First-principles data

## Al2O3 (R-3)
WC results
remark: doubtful: it includes the strain energy of another functional's geometry
energy relative to the C2/m structure: 40.17 meV/atom

## MgNiFe4O8 (R3m)
PET-OMat-S (machine-learned potential) results
volume: 11 Å³/atom

## GaAl2Sb3 (P3m1), ε_[0001] = +1.2%, uniaxial
HSE06@PBE results
calculated band gap: 0.9 eV

## In5BN6 (P31m)
PET-OMat-S+D3(BJ) (machine-learned potential) results
volume: 14 Å³/atom

## PdFe2Pt4Ni5 (Pmm2)
LDA results
formation energy: -0.1 eV/atom

## ZnAl2O4 (Fd-3m), keeping the ZnGa2O4 lattice
SevenNet-l3i5 (machine-learned potential) results
longitudinal speed of sound in a polycrystal: 7.675 km/s
transverse speed of sound in a polycrystal: 4.537 km/s
elastic Debye temperature: 676.8 K

## rock-salt CaS (Fm-3m)
PBE results
volume: 23 Å³/atom
experiment: volume = 23.03 Å³/atom (diffraction)

## Cu2InAlO4 (P-31m)
PBE results
formation energy: -1.5 eV/atom

## Cu2SeTe (P-6m2), ε_[0001] = -1.6%, uniaxial
PET-OMAD-S (machine-learned potential) results
volume: 18 Å³/atom

## monoclinic wolframite ScNbO4
GW (G₀W₀@PBE) results
calculated smallest direct gap: 5.246 eV
experiment: band gap = 4.8 eV (monoclinic wolframite-type, powder, UV-vis diffuse reflectance)

## TlBiMo2O6 (Pmm2), (100)-plane biaxial strain: +1.5%
r2SCAN+rVV10 results
longest distance from O to its first shell of neighbours: 2.237 Å
strain normal to the (100) plane: -1.265 %

## MoTe2, sheet, +2.4% uniaxial strain along a shortest lattice vector
PBEsol results
electron affinity: 3.9 eV

## CoAg (R-3m)
r2SCAN results
magnetic moment: 0.9 μB/atom

## NaPbI3 (Pm-3m)
MS2 results
volume: 49 Å³/atom

## BiSi3 (Im-3m), (001)-plane biaxial strain: -1%
PBEsol results
remark: doubtful
mean Fermi velocity: 8.910 10⁵ m/s

## L10 TiAl, (100)-plane biaxial strain: -1.2%
PBEsol results
lattice constant c: 3.992 Å
density: 4.001 g/cm³
mean distance to the nearest neighbour: 2.760 Å
shortest distance from Ti to its first shell of neighbours: 2.760 Å
longest distance from Ti to its first shell of neighbours: 2.819 Å
strain normal to the (100) plane: 0.925 %
experiment: TiAl (tetragonal P4/mmm): a = 2.826, c = 4.074 Å (phase in multiphase Dy-doped Ti-Al alloy, XRD Rietveld refinement); unstrained TiAl (γ, P4/mmm): density = 3.83 g/cm³

## Cs3Cu8Se6 (C2/m), (001)-plane biaxial strain: +1%
PBEsol results
volume: 22 Å³/atom
experiment: unstrained Cs3Cu8Se6 (C2/m): volume = 22.98 Å³/atom (diffraction)

## Sn3C2Ge (P3m1)
PET-OMAD-S (machine-learned potential) results
elastic constant C44: 37.65 GPa

## GeSi9 (Cm)
GFN1-xTB (tight binding) results
remark: doubtful
electron effective mass: 0.37 m_e

## NbS2, two-dimensional crystal
PBEsol results
density of states within about 0.2 eV of the Fermi level: 0.593 states/eV per atom

## LuYAl2O6 (Imm2)
r2SCAN+D3(BJ) results
volume: 10 Å³/atom

## Cu3AsSe3S (R3m)
PET-OMat-S (machine-learned potential) results
lowest optical phonon at the zone centre (negative if imaginary): 69.50 cm⁻¹

## Zn2TeSe (P3m1)
MACE-MPA-0 (machine-learned potential) results
remark: without LO-TO splitting
highest zone-center phonon: 209 cm-1

## CoSe (P63/mmc), at 3 GPa
PBEsol results
density of states within about 0.2 eV of the Fermi level: 0.902 states/eV per atom
mean Fermi velocity: 3.604 10⁵ m/s